First-principles data

Q: What does DFT-PBEsol give for rhombohedral ordered Cd0.6Zn0.4S0.2Te0.8 (R3m)?
A: The volume is 30 Å^3/atom.

Q: What does DFT-PBEsol give for tetragonal Mg5PdAl (P4/mmm)?
A: The ΔHf is -0.2 eV/atom.

Task: estimate the DFT (LDA) result for CsCl-type CoSi (+2.25% shear strain between [001] and [110]).
Answer: electronic density of states near the Fermi level (within about 0.2 eV) 1.026 states/eV per atom, average vF 2.541 10⁵ m/s, spin polarization near the Fermi level -23.10 %, maximum spin magnetic moment on a single atom 0.162 μB, strain energy per atom 1.299 meV/atom and stress in shear 1.877 GPa

Q: What does EAM (force field) give for Co7Ag (Fm-3m) (remark: without LO-TO splitting)?
A: The highest optical phonon frequency at Γ is 306 cm^-1.

Task: estimate the DFT-r2SCAN result for orthorhombic CsNO3 (Pmmn) (+2% biaxial strain in the (100) plane, other dimensions held) (remark: without LO-TO splitting).
Answer: highest optical phonon frequency at Γ 1407 cm^-1

Task: estimate the DFT (LDA) result for hexagonal LiBa2CuAs2 (P-6m2) (remark: doubtful: the gap is so narrow that the bands may be inverted).
Answer: CBM effective mass 0.05 m_0

Task: estimate the DFT-PBEsol result for tetragonal V2CO (P4/mmm) (remark: not the ground state).
Answer: ΔHf -1.1 eV/atom

Q: What does EDIP (force field) give for 4H-SiC (P63mc) (+1.5% biaxial strain in the (10-10) plane)?
A: The strain energy per atom is 6.995 meV/atom and the average in-plane normal stress (+ tensile, − compressive) is 7.068 GPa.

Task: estimate the SevenNet-0 (machine-learned potential) result for tetragonal ordered TaVGe0.5Si0.5 (P4mm) (remark: doubtful: the cell is unstable against strain in DFT).
Answer: single-crystal elastic constant C44 55.50 GPa and isotropic Poisson ratio (VRH) 0.424

Q: What does DFT-PBEsol give for ilmenite-type CaSnO3 (-2% biaxial strain in the (0001) plane) (remark: without LO-TO splitting)?
A: The highest optical phonon frequency at Γ is 622 cm^-1.

Q: What does PBE0-1/3 give for monoclinic MgOF (C2/m)?
A: The volume is 10 Å^3/atom.

Task: estimate the DFT-HSE06 result for TiAg (Pmma) (-2.4% biaxial strain in the (010) plane).
Answer: net magnetization 0.8 μB per atom

Task: estimate the DFT (LDA) result for SnBi3 (Pmm2).
Answer: electronic density of states near the Fermi level (within about 0.2 eV) 0.589 states/eV per atom

Q: What does DFT-HSE06 give for trigonal PbZrP2O8 (P-3m1)?
A: The crystallographic density Dx is 4.690 g cm⁻³, the mean NN distance is 1.677 angstrom, the unit cell dimension a is 5.255 angstrom, the unit-cell parameter c is 7.230 angstrom and the mean bond length between the Pb site and its 12 nearest neighbours is 2.927 angstrom.

Task: estimate the DFT-r2SCAN result for rhombohedral BaPt (R-3m).
Answer: unscreened plasma energy in the basal plane 1.872 eV, direction-averaged ρλ 38.38 10⁻¹⁶ Ω m², (ρλ)_ab 36.52 10⁻¹⁶ Ω m² and c-axis resistivity scaling figure of merit (ρ0λ) 42.74 10⁻¹⁶ Ω m²

Q: What does vdW-DF2 give for monoclinic RbKPdBr3Cl (Pm)?
A: The volume is 36 Å^3/atom.

Q: What does DFT-PBEsol give for fluorite-type PtSn2?
A: The lowest optical phonon frequency at Γ (imaginary shown as negative) is 131.6 cm^-1.

Task: estimate the SevenNet-l3i5 (machine-learned potential) result for WRuCu2 (Ama2).
Answer: Voigt–Reuss–Hill shear modulus 50.12 GPa, Hill-averaged Young's modulus 140.2 GPa, isotropic Poisson ratio (VRH) 0.399, longitudinal sound speed in the polycrystalline material 4.844 km s⁻¹, transverse wave speed cT in a polycrystalline solid 1.988 km s⁻¹ and Debye characteristic temperature from elastic data 281.4 K

Q: What does r2SCAN+D3(BJ) give for monoclinic RhAlBr6 (C2) (on the lattice of RhAlCl6)?
A: The lowest optical phonon frequency at Γ (imaginary shown as negative) is 86.42 cm^-1.

Q: What does DFT-r2SCAN give for trigonal Mg2B (P-3m1)?
A: The bulk modulus K is 68 GPa.

Task: estimate the DFT-HSE06 result for orthorhombic ordered CaGa0.5Al0.5 (Cmcm).
Answer: volume 25 Å^3/atom

Task: estimate the optB86b-vdW result for CaAg2 (Imma).
Answer: volume 23 Å^3/atom
In the lab, it shows a volume of 23.05 Å³/atom (diffraction).

Q: What does DFT-PBEsol give for Fe3MgSn2 (P6/mmm)?
A: The crystallographic density Dx is 7.005 g cm⁻³, the mean NN distance is 2.617 angstrom, the unit cell dimension a is 5.221 angstrom, the unit-cell parameter c is 4.310 angstrom and the mean bond length between the Mg site and its 6 nearest neighbours is 2.611 angstrom.

Task: estimate the vdW-DF3-opt1 result for monoclinic Y2H2SeS3 (Pm) (-0.75% uniaxial strain along [010]).
Answer: strain energy per atom 0.309 meV/atom and longitudinal stress in uniaxial tension (+) or compression (−) -0.567 GPa